Crystal  Symmetry  Case  Theory  Remark  Result  lab value
CaLaPt4  F-43m, cubic  Ni_Pt center, 1 of 16 replaced  r2SCAN  -  lattice constant a 7.713 Å; mean distance from the doped site to its 6 nearest neighbours 2.637 Å; change in volume per atom -1.116 %  -
SnSb2Te4  R-3m, rhombohedral  Pt_Sb center, 25% Pt-doped  r2SCAN+rVV10  -  lattice constant a 4.242 Å; lattice constant c 40.86 Å; mean distance from the doped site to its 6 nearest neighbours 2.775 Å; change in volume per atom -7.001 %  -
TaNb2Mo3  Cmm2, orthorhombic  -  r2SCAN  -  lattice constant a 3.205 Å; lattice constant b 4.613 Å; lattice constant c 13.56 Å  -
Na2GaI3  C2/m, monoclinic  Cl_I center (site 1 of 2), 1 of 15 replaced  HSE06  -  lattice constant a 7.971 Å; lattice constant b 13.85 Å; lattice constant c 4.596 Å; mean distance from the doped site to its 6 nearest neighbours 3.037 Å; change in volume per atom -1.982 %  -
Cs2GeP2  Ibam, orthorhombic  Sb_Ge center, 1 of 6 replaced  r2SCAN  -  lattice constant a 7.553 Å; lattice constant b 14.39 Å; lattice constant c 6.499 Å; mean distance from the doped site to its 4 nearest neighbours 2.598 Å; change in volume per atom 1.852 %  -
CoPtNi2Al2  P4mm, tetragonal  -  PBEsol  -  lattice constant a 2.829 Å; lattice constant c 8.991 Å; density 9.817 g/cm³; mean distance to the nearest neighbour 2.458 Å; shortest distance between two atoms 2.402 Å  -
Ga2Te5  Cmc2_1, orthorhombic  -  r2SCAN+rVV10  -  lattice constant a 4.172 Å; lattice constant b 16.07 Å; lattice constant c 13.53 Å; density 5.689 g/cm³; mean distance to the nearest neighbour 2.669 Å; mean distance from Ga to its 4 nearest neighbours 2.659 Å  Ga2Te5 (tetragonal, I4/m): density 5.85 g/cm³ (single crystal, directly measured density)
Ti4WRh3  P4/mmm, tetragonal  -  r2SCAN  -  lattice constant a 3.129 Å; lattice constant c 12.31 Å; density 9.427 g/cm³; mean distance to the nearest neighbour 2.668 Å; mean distance from W to its 8 nearest neighbours 2.692 Å  -
K2CaSnO4  P2/m  F substituting for O (next to 1 Ca and 2 Sn), 1 in 16  r2SCAN  -  lattice constant a 5.859 Å; lattice constant b 3.408 Å; lattice constant c 6.434 Å; change in volume per atom 2.955 %  -
V3Mn4Si  R-3m  As substituting for Si, 1 in 4  r2SCAN  doubtful  lattice constant a 4.014 Å; lattice constant c 19.89 Å; mean distance from the doped site to its 14 nearest neighbours 2.635 Å; change in volume per atom 0.000 %  -
AgCrP2S6  P2/c, monoclinic  -  r2SCAN+rVV10  not the ground state  lattice constant a 6.780 Å; lattice constant b 10.57 Å; lattice constant c 5.919 Å; density 3.375 g/cm³; mean distance to the nearest neighbour 2.126 Å; β of the conventional cell 106.0 °  a = 6.745, b = 10.632 Å (powder, X-ray diffraction, on the paper's own axes)
Sn2S2SeTe  Pm  -  r2SCAN+D3(BJ)  -  lattice constant a 6.230 Å; lattice constant b 3.826 Å; lattice constant c 6.602 Å; density 5.361 g/cm³; mean distance to the nearest neighbour 2.673 Å; mean distance from Sn to its 6 nearest neighbours 2.705 Å  -